Ni2V2O7 (space group C2/m), sulfur substituting for oxygen (2-fold site), substitution level 1/21 by r2SCAN -> calculated widest gap near the Fermi level 1.008 eV, calculated gap between filled and empty levels 1.008 eV
Ga2GeO5 (space group Pnnm), boron substituting for gallium (5-fold site), substitution level 1/8 by HSE06 -> calculated widest gap near the Fermi level 4.365 eV, calculated gap between filled and empty levels 4.365 eV
Ba2LaRuO6 (space group R-3) by B3LYP -> calculated widest gap near the Fermi level 2.411 eV, calculated gap between filled and empty levels 2.411 eV, largest spin moment on one atom 2.143 μB [expt.: Ba2LaRuO6 (P-1): ordered moment = 1.96 μB (powder, for Ru, neutron diffraction)]
BaCuSi2P3 (space group P2_1/m) by B3LYP -> calculated widest gap near the Fermi level 2.062 eV, calculated gap between filled and empty levels 2.062 eV
rock-salt ZnO (space group Fm-3m), Sn substituting for Zn, 1 in 27 by HISS -> calculated widest gap near the Fermi level 2.429 eV, calculated gap between filled and empty levels 1.504 eV [expt.: undoped ZnO (hexagonal, P63mc): band gap = 3.35 eV]
SrSeO4 (space group P21/c), Pb substituting for Sr, 1 in 4 by PBEsol -> calculated widest gap near the Fermi level 3.870 eV, calculated gap between filled and empty levels 3.870 eV
CdZn3S4 (space group Cm), neutral missing sulfur atom (site 3 of 4), supercell of 32 atoms by HSE06 -> calculated widest gap near the Fermi level 2.206 eV, calculated gap between filled and empty levels 2.206 eV [expt.: Cd0.25Zn0.75S (alloy, P63mc): band gap = 3.2 eV (film, optical absorption)]
Ag2CuPTe4 (space group I-4), gold substituting for silver (site 2 of 2), substitution level 1/8 by HSE06 -> calculated widest gap near the Fermi level 0.372 eV, calculated gap between filled and empty levels 0.372 eV
KNbO3 (space group Pm) by HSE06 -> calculated widest gap near the Fermi level 3.299 eV, calculated gap between filled and empty levels 3.299 eV
In3Ga2P4As (space group I-4m2) by HSE06 -> calculated widest gap near the Fermi level 1.388 eV, calculated gap between filled and empty levels 1.388 eV
Zn10S2TeSe7 (space group P1), far configuration by DD-RSH-CAM+SOC -> calculated widest gap near the Fermi level 2.604 eV, calculated gap between filled and empty levels 2.604 eV
RbNaCuAs (space group P2_1/m), neutral copper-on-arsenic antisite defect, supercell of 32 atoms by HSE06 (remark: doubtful) -> calculated widest gap near the Fermi level 0.565 eV
HPbOI, phosphorus substituting for oxygen in a sheet, 25% P substitution by HSE06 (remark: doubtful: the run may have ended in a false, metastable or unconverged electronic or spin state) -> calculated widest gap near the Fermi level 1.463 eV, calculated gap between filled and empty levels 0.000 eV, net spin moment of the cell 0.000 μB, largest spin moment on one atom 0.000 μB
Ga4BAs5 (space group R3m), aluminum substituting for boron, substitution level 1/4 by HSE06 -> calculated widest gap near the Fermi level 0.833 eV, calculated gap between filled and empty levels 0.833 eV
monoclinic LaTaO4, lead substituting for tantalum, 25% Pb substitution by LDA -> calculated widest gap near the Fermi level 2.300 eV, calculated gap between filled and empty levels 0.128 eV
MgGa2Te4 (space group I-4), phosphorus substituting for tellurium, substitution level 1/20 by HSE06 -> calculated widest gap near the Fermi level 1.936 eV, calculated gap between filled and empty levels 0.000 eV